Simulation summary

HSE06 hybrid DFT run on yellow-phase SnCsI3 (Pnma) finished: V/N = 46.3 Å3/atom; vs measured: volume 43.59 Å³/atom (300 K, diffraction)
BLYP run on orthorhombic MnEuO3 finished: enthalpy of formation = -2.50 eV atom⁻¹
HISS run on Pb2O3 (P21/c), on the r2SCAN structure finished: calculated Eg (direct) = 2.59 eV
r2SCAN meta-GGA run on cubic SrF2 (Fm-3m), on the r2SCAN+rVV10 structure finished: high-frequency dielectric constant = 2.17; vs measured: electronic permittivity 2.08 (square of refractive index, labelled sodium D line)
AM05 run on NbKO3 (Pm-3m) finished: bulk elastic modulus = 186 GPa; vs measured: NbKO3 (perovskite, Amm2): bulk modulus 138 GPa
revTPSS run on GaTi2 (P63/mmc) finished: a-axis lattice constant = 4.483 Å, cell length c = 5.408 Å; vs measured: a = 4.51, c = 5.5 Å (B8_2)
rVV10 run on BaV2O6·H2O (P212121) finished: enthalpy of formation = -2.37 eV atom⁻¹
DFT (PBEsol) run on A15 Mo3Si finished: V/N = 14.4 Å3/atom; vs measured: volume 14.58 Å³/atom (diffraction)